DFT results

r2SCAN+rVV10 run on monoclinic PbBaTl₂Cl₆ (P2₁/c) finished: formation energy = -1.76 eV per atom
DFT-r2SCAN run on orthorhombic C₆H₈CdN₁₀O₂ (Fdd2) finished: r2SCAN gap without the coupling = 4.70 eV
DFT-r2SCAN run on Pd6SnAs (P4/mmm) finished: formation energy = -0.33 eV per atom
r2SCAN+rVV10 shifted to the HSE06 gap run on tetragonal BiBaS₂F (P4/nmm) finished: refractive index at 589 nm (across c) = 4.37, refractive index at 589 nm (along c) = 2.91
DFT-r2SCAN run on tetragonal SnSrCs₂Br₆ (P4/mmm) finished: r2SCAN gap without the coupling = 1.43 eV
DFT-r2SCAN run on tetragonal ordered MgGa₀.₅Al₀.₅ (P4/mmm) finished: nearest neighbours (Mg–Al) = 2.97 Å, nearest neighbours (Mg–Ga) = 2.97 Å
DFT-r2SCAN run on rhombohedral ZrCaP₂ (R3̄m) (remark: metallic, and in good metals electrons carry most of the heat) finished: electronic thermal conductivity by Wiedemann Franz at 300 K (PBEsol) = 27 W/(m K), bulk over shear modulus = 1.45, longitudinal sound speed = 6.61 km/s, transverse sound speed = 3.97 km/s, mean sound speed = 4.39 km/s, Debye temperature = 471 K, minimum lattice thermal conductivity = 1.1 W/(m K)
DFT-r2SCAN run on quartz-type BAsO4 (P3121) finished: bulk modulus = 87 GPa [expt.: BAsO4 (I-4): bulk modulus 49 GPa (powder, high-pressure X-ray diffraction)]
DFT-r2SCAN run on SrB2S4 (I4/m) finished: electron mass (in the ab plane) = 0.47 m_e, electron mass (along c) = 0.56 m_e
DFT-r2SCAN run on monoclinic AlMnGe (Cm) (remark: metallic, and in good metals electrons carry most of the heat) finished: bulk over shear modulus = 1.22, longitudinal sound speed = 5.35 km/s, transverse sound speed = 3.35 km/s, mean sound speed = 3.69 km/s, Debye temperature = 453 K, minimum lattice thermal conductivity = 1.1 W/(m K)
DFT-r2SCAN run on SrMnIrP2 (I-4m2) finished: formation energy = -0.92 eV per atom
DFT-HSE06 run on rhombohedral Ga₂MgS₄ (R3̄m) finished: calculated least direct gap = 2.29 eV, calculated band gap with spin-orbit coupling = 2.26 eV
r2SCAN+U run on monoclinic UCs₂Cl₂F₄ (C2/m) finished: sizes of spin moments (with spin-orbit coupling, U) = 1.54 μB, net spin moment (with spin-orbit coupling) = 1.90 μB per formula unit
DFT-r2SCAN run on phenakite-type MoLi₂O₄ finished: bulk over shear modulus = 2.58, longitudinal sound speed = 4.82 km/s, transverse sound speed = 2.44 km/s, mean sound speed = 2.73 km/s, Debye temperature = 342 K, minimum lattice thermal conductivity = 0.95 W/(m K)
r2SCAN+rVV10 run on monoclinic Ca₂TlNaCl₈ (P2/m) finished: field gradient Vzz (Ca) = -1.15 ×10²¹ V/m², field gradient's asymmetry (Ca) = 0.98, quadrupole coupling size (Ca) = 1.14 MHz, highest NQR line (Ca) = 0.218 MHz
DFT-r2SCAN run on monoclinic Ni₂ZrY (P2₁/m) finished: elastic constant (C44) = 34.5 GPa, elastic constant (C55) = 21.1 GPa, elastic constant (C66) = 45.2 GPa, elastic constant (C15) = 4.1 GPa, elastic constant (C25) = 6.6 GPa, elastic constant (C35) = -4.0 GPa
DFT-r2SCAN run on tetragonal ZnCrHf₂ (P4/mmm) finished: interband ε2 (3 eV) = 17, interband ε2 (5 eV) = 9.6
r2SCAN+U+rVV10 run on monoclinic V₂MgI₆ (C2/m) finished: nearest neighbours (V–I) = 2.86 Å, nearest neighbours (Mg–I) = 2.91 Å
r2SCAN+rVV10 run on monoclinic SnK₅Sb₃ (P2₁/c) finished: band centre from the valence band top (filled shells, Sb 5s) = -8.08 eV, electrons per atom (filled shells, Sb 5p) = 4.3, band centre from the valence band top (filled shells, Sb 5p) = -1.06 eV
DFT-r2SCAN run on tetragonal In₈MnLa₂ (P4/mmm) finished: states at the Fermi level per eV per atom of its element (La 5d) = 0.41, states at the Fermi level per eV per atom of its element (La 4f) = 0.11, states at the Fermi level per eV per atom of its element (Mn 3d) = 0.43, states at the Fermi level per eV per atom of its element (In 5s) = 0.063, states at the Fermi level per eV per atom of its element (In 5p) = 0.24
r2SCAN+rVV10 run on HgTeCl (C2/m) finished: electron mass within layers = 0.19 m_e, electron density of states mass = 0.36 m_e, effective density of conduction states at 300 K = 5.5e+18 per cm³, distance to the next conduction band = 0.98 eV, hole mass = 0.29 m_e, hole mass within layers = 0.22 m_e
DFT-r2SCAN run on Sr3CaCu (Pm-3m) finished: mean Bader charge (Sr) = 1.04 e, mean Bader charge (Ca) = -0.87 e, mean Bader charge (Cu) = -2.26 e
r2SCAN with spin–orbit coupling run on triclinic C₁₆H₁₅NO₈ (P1̄) finished: r2SCAN gap with the coupling = 2.33 eV
r2SCAN+U run on tetragonal VMn₂O₆ (P4₂/mnm) finished: mean Bader basin volume (Mn) = 6.7 Å³, mean Bader basin volume (V) = 6.6 Å³, mean Bader basin volume (O) = 10.9 Å³
DFT-r2SCAN run on tetragonal IrRhV₂ (P4/mmm) finished: field gradient Vzz (V) = -1.25 ×10²¹ V/m², field gradient's asymmetry (V) = 0.86, quadrupole coupling size (V) = 1.57 MHz, highest NQR line (V) = 0.309 MHz, field gradient Vzz (Rh) = 5.64 ×10²¹ V/m², field gradient's asymmetry (Rh) = 0.23
r2SCAN+U run on orthorhombic FeMgGeO₄ (Imma) finished: formation energy = -2.19 eV per atom
r2SCAN+rVV10 run on orthorhombic TaNa₅S₄Br₂ (Amm2) finished: electron density of states mass = 2.2 m_e, effective density of conduction states at 300 K = 8e+19 per cm³, distance to the next conduction band = 0.02 eV, hole mass = 1.4 m_e, hole density of states mass = 2.6 m_e, effective density of valence states at 300 K = 1.1e+20 per cm³
r2SCAN+U run on Li4Ni3Cr3Te2O16 (Cm) finished: states at Fermi level with spin-orbit coupling = 0.15 per eV per atom
DFT-r2SCAN run on monoclinic Ga₂ZnMg₈ (C2/m) finished: colour CIELAB (L*) = 91, colour CIELAB (a*) = -1, colour CIELAB (b*) = -2, colour CIELAB (C*) = 2
DFT-r2SCAN run on tetragonal Sn₄In₄Ag (I4̄2m), 119Sn Mössbauer spectrum finished: isomer shift against CaSnO3 or SnO2 (Sn) = 2.46 mm/s, quadrupole splitting (Sn) = 0.19 mm/s, field gradient Vzz (Sn) = -2.31 ×10²¹ V/m², field gradient's asymmetry (Sn) = 0.08
r2SCAN+U run on triclinic MoO₅P (P1̄) finished: formation energy = -2.24 eV per atom
r2SCAN+rVV10 run on monoclinic Rh₅PtTe₁₂ (C2/m) finished: electrons per atom (filled shells, Te 5p) = 4.1, band centre from the Fermi level (filled shells, Te 5p) = -3.14 eV